Calculated properties

ordered Al1.5Ga0.5O3 (Cm) by HSE06@PBE -> theoretical Eg 5.43 eV; vs measured: Al1.5Ga0.5O3 (alloy, R-3c): band gap = 7.88 eV (film, XPS energy-loss onset)
HfTiO4 (Pc), neutral H interstitial, 24-atom cell by DFT (PBEsol) -> total spin magnetic moment of the cell 1.001 Bohr magnetons, largest atomic spin magnetic moment 0.404 Bohr magnetons
TiSnSe4 (P2/m) by PBE+D3(BJ) -> DOS near EF (about ±0.2 eV) 0.287 states/eV per atom
Ag2O3 (Fdd2), neutral O vacancy (V_O) (2-fold site), silver-rich, 30 atoms/cell by SevenNet-l3i5 (machine-learned potential) -> energy of formation 0.03 eV
Li2CaSiO4(100) surface (I-42m), film thickness 7.6 Å by r2SCAN meta-GGA -> theoretical lowest direct bandgap 4.198 eV
NbSnS4 (P2/m), sheet, number of layers: 3 by PBE+D3(BJ) -> DOS near EF (about ±0.2 eV) 0.439 states/eV per atom
Co2Ni2GeSi3 (Pm) by DFT-LDA -> DOS near EF (about ±0.4 eV) 0.345 states/eV per atom
TaWC (P3m1), (11-20) surface, 4.6 Å film by DFT (PBE) -> DOS near EF (about ±0.2 eV) 0.799 states/eV per atom
SnPbSi10Ge12 (P1), neutral Ge vacancy (site 6 of 12), 24-atom cell, from the pure elements by MACE-MPA-0 (machine-learned potential) -> energy of formation 1.58 eV
W2MoS4Se2 (Cm) by DFT-LDA (remark: doubtful: it includes the strain energy of another functional's geometry) -> formation energy -0.92 eV/atom
SnSiGe2O8 (Pmmm) by DFT (PBEsol) -> directional harmonic mean hole mass ⟨1/mh*⟩⁻¹ 1.448 m_0, highest Γ-point phonon frequency of the simulation cell 882.3 cm-1, energy of mixing ΔE_mix (reference states: SnSi3O8 and SnGe3O8, both in space group Pmmm) 32.20 meV/atom
TaV4Mo (F-43m), neutral vanadium-on-Ta antisite defect, 24-atom supercell by DFT (PBEsol) -> DOS near EF (about ±0.4 eV) 0.702 states/eV per atom
ordered Ge0.5Si0.5O2(001) surface (P2_1/c), film thickness 4.7 Å by PBEsol+D3(BJ) -> theoretical Eg 4.28 eV
ordered GaTe0.5Se0.25S0.25 (P3m1), neutral Ga-on-Te antisite defect (Ga_Te) (site 1 of 2), pure-element reservoirs, 32-atom supercell by PBE+D3 (remark: doubtful: it includes the strain energy of another functional's geometry) -> energy of formation 1.93 eV
In6Te2SSe3, sheet by HSE06@PBE (remark: doubtful) -> CBM depth below vacuum 4.11 eV
Cs2PtC2(11-20) surface (P-3m1), film thickness 5.8 Å by PBE0@PBE -> IP 2.23 eV